| compound | space group | system | functional | volume per atom [Å³/atom] | experimental value |
|---|---|---|---|---|---|
| Hf5N5O2 | C2/m | -0.5% uniaxial strain along [010] | r2SCAN meta-GGA | 11.5 | - |
| Ge2Si | I-4m2 | -2% biaxial strain in the (110) plane | r2SCAN meta-GGA | 21.2 | - |
| B1 KBr | - | - | SCAN | 35.4 | volume = 35.69 Å³/atom (diffraction) |
| BaAg$_2$ZrTe$_4$ | No. 35 | under uniaxial strain of +3% in the [100] direction | r2SCAN meta-GGA | 35.4 | - |
| ordered Al$_{0.8}$In$_{0.2}$N | No. 166 | - | r2SCAN meta-GGA | 9.1 | - |
| mixed-valence perovskite CsAuI$_3$ | - | - | DFT (PBE) | 44.8 | volume = 41.49 Å³/atom (297 K, diffraction) |
| SrSnBr$_4$ | No. 129 | - | optB88-vdW | 30.5 | - |
| 4H-SiC | P63mc | started as P63mc | DFT-LDA | 10.3 | SiC (24-layer polytype, R3m): volume = 10.37 Å³/atom (diffraction) |
| Sc$_2$GaAlO$_6$ | No. 8 | - | DFT (PBE) | 11.4 | - |
| Co$_2$NiAg | No. 25 | - | DFT (PBEsol) | 12.0 | - |
| Ga$_3$Al$_2$As$_4$Sb | No. 160 | under biaxial strain of +0.8% in the (0001) plane | GFN1-xTB (tight binding) | 24.2 | - |
| ZrTaW$_2$Si$_8$ | No. 21 | under uniaxial strain of -3% in the [100] direction | DFT (PBEsol) | 14.1 | - |
| NbW$_2$Mo$_3$C$_6$ | No. 156 | - | DFT (PBE) | 10.6 | - |
| Ni5Hg4Ga | P4/m | - | r2SCAN meta-GGA | 14.5 | - |
| ordered AlP$_{0.5}$As$_{0.5}$ | No. 156 | under uniaxial strain of -0.8% in the [0001] direction | GFN1-xTB (tight binding) | 21.3 | - |
| AgIn$_2$N | No. 123 | - | PBE+D3(BJ) | 24.8 | - |